Computed values

Task: estimate the HSE06 hybrid DFT result for chalcopyrite MgSiAs2 (space group I-42d) (+5.4% shear strain between [001] and [100]).
Answer: calculated energy band gap 1.67 eV
Experimentally, unstrained MgSiAs2 (I-42d) has a band gap of 1.83 eV.

Q: What does r²SCAN+rVV10 give for Cs2PoCl6 (space group Fm-3m)?
A: The calculated energy band gap is 3.61 eV.

Q: What does r²SCAN+SOC give for Sb3Te2 (space group R-3m)?
A: The calculated energy band gap is 0.00 eV.

Task: estimate the r2SCAN meta-GGA result for ZnAl2O4 (zinc aluminate) (space group Cmcm).
Answer: calculated energy band gap 4.37 eV